Calculations on In2SnN in P63/mmc with DFT-PBEsol yield a volume of 19.7 Å³/atom.
With DFT-PBEsol, we obtain for In7N2PAs4 in Imm2 (at 3 GPa) a volume of 22.7 Å³/atom.
With DFT-PBEsol, we obtain for Cs2AlGaC4O12 in P-1 (-2% uniaxial strain along [100]) a volume of 13.2 Å³/atom.
Calculations on MnRu2PdCo2 in P4mm with SevenNet-l3i5 (machine-learned potential) (remark: not the ground state) yield a volume of 12.5 Å³/atom.
With DFT (r2SCAN), we obtain for Mo3V in Cmcm a volume of 15.1 Å³/atom.
Calculations on CaZnOS in Cmc21 with DFT-PBEsol yield a volume of 17.0 Å³/atom.
With hybrid DFT (HSE06), we obtain for ScInS2 in R3m (at 3 GPa) a volume of 21.6 Å³/atom.
With DFT (r2SCAN), we obtain for PdNi2AuIn6 in Pm a volume of 19.4 Å³/atom.
With DFT (LDA), we obtain for La2Cu2PbSn in P-6m2 (+1.6% biaxial strain in the (0001) plane) a volume of 24.1 Å³/atom.
Experimentally, UAsTe (P4/nmm) has a volume of 25.36 Å³/atom (diffraction). Calculations on UAsTe in P4/nmm with DFT (LDA) yield a volume of 23.3 Å³/atom.
With DFT (r2SCAN), we obtain for Pb4SSe2Te in Fmmm a volume of 30.2 Å³/atom.
Calculations on VCrGaC in P-3m1 with DFT (r2SCAN) yield a volume of 11.3 Å³/atom.
In experiments on Nb4GaS8 (F-43m), the volume is 19.14 Å³/atom (293 K, diffraction). Calculations on Nb4GaS8 in F-43m with GFN1-xTB (tight binding) yield a volume of 17.6 Å³/atom.
Calculations on Sr3MoO6 in C2/m (at 20 GPa) with DFT (r2SCAN) yield a volume of 13.0 Å³/atom.
When unstrained ZnS (4-layer polytype, P63mc) is measured, the volume is 19.81 Å³/atom (diffraction). With Stillinger-Weber (force field), we obtain for 6H-ZnS (-1.5% uniaxial strain along [11-20]) a volume of 19.7 Å³/atom.
Calculations on COS in R3m with optPBE-vdW yield a volume of 21.6 Å³/atom.
With DFT-PBEsol, we obtain for Hg3ZnS4 in Amm2 (Ima2 order) a volume of 23.8 Å³/atom.
In the lab, unstrained SiO2 (P41212) shows a volume of 13.34 Å³/atom (diffraction). With DFT-PBEsol, we obtain for keatite (SiO2) (-3% uniaxial strain along [110]) a volume of 14.4 Å³/atom.
With DFT (LDA), we obtain for TlAgMnSnI6 in R3 a volume of 34.0 Å³/atom.
With DFT-PBEsol, we obtain for Ni4AuIn in C2/m a volume of 12.9 Å³/atom.
Calculations on InSbSe in Cm with rev-vdW-DF2 yield a volume of 33.6 Å³/atom.
With hybrid DFT (HSE06), we obtain for CuAuSn in I4/mmm (+1.2% uniaxial strain along [100]) a volume of 18.3 Å³/atom.
With DFT (LDA), we obtain for Fe3CoPdNi in P3m1 a volume of 11.3 Å³/atom.
Calculations on CoCu2Al2 in Imm2 with DFT (r2SCAN) yield a volume of 12.3 Å³/atom.